Calculated properties

| Compound | Symmetry | System | Theory | Remark | Result | measured |
|---|---|---|---|---|---|---|
| Cu2 Se2 Si1 Te1 | #44 | - | r²SCAN | - | hole eff. mass (directional harmonic avg.) 0.224 mₑ | - |
| Al1 Be1 Ir1 Zr1 | #216 | - | r²SCAN | - | elastic stiffness constant C44 87.37 GPa; Hill-averaged Poisson ratio 0.351; polycrystalline longitudinal elastic wave velocity vl 5.341 km/s; transverse acoustic velocity vT in polycrystalline form 2.562 km/s; Debye characteristic temperature from elastic data 348.4 K | - |
| F4 K1 La1 | #123 | at the lattice parameters of LaAgF4 | PBEsol | - | elastic stiffness constant C33 102.7 GPa; elastic stiffness constant C44 25.76 GPa; Hill-averaged Poisson ratio 0.328; polycrystalline longitudinal elastic wave velocity vl 5.275 km/s; transverse acoustic velocity vT in polycrystalline form 2.671 km/s; Debye characteristic temperature from elastic data 356.9 K | - |
| CrMoIr2 | P2/m | - | LDA | doubtful: it includes the strain energy of another functional's geometry | formation enthalpy -0.25 eV per atom | - |
| Nb3Se4 | P63/m | - | r²SCAN | - | elastic stiffness constant C33 172.4 GPa; elastic stiffness constant C44 63.17 GPa; Hill-averaged Poisson ratio 0.248; polycrystalline longitudinal elastic wave velocity vl 4.679 km/s; transverse acoustic velocity vT in polycrystalline form 2.710 km/s; Debye characteristic temperature from elastic data 319.4 K | - |
| F1 Lu1 S1 | #129 | - | PBEsol | - | volume per atom 15.0 Å³/atom | F1 Lu1 S1 (R-3m): volume = 18.72 Å³/atom (diffraction) |
| rhombohedral LaGaO3 | R-3c | - | HSE06 | - | calculated Eg^dir 5.674 eV | LaGaO3 (Pnma): band gap = 4.4 eV |
| Al1 In1 N4 Sc2 | #10 | - | WC | - | electron band mass 0.50 mₑ | - |
| Pt7 W1 | #139 | - | EAM (force field) | - | volume per atom 15.4 Å³/atom | - |
| Ni3 W4 | #191 | - | EAM (force field) | - | elastic stiffness constant C44 68.63 GPa; Hill-averaged Poisson ratio 0.298 | - |
| Cl5 Cs2 In1 | #123 | uniaxial [100] strain of +1% | PET-OMat-S (machine-learned potential) | - | volume per atom 38.5 Å³/atom | - |
| Ge1 Sn1 Te3 | #162 | - | LDA | - | DOS within ~0.2 eV of EF 0.398 states/eV per atom | - |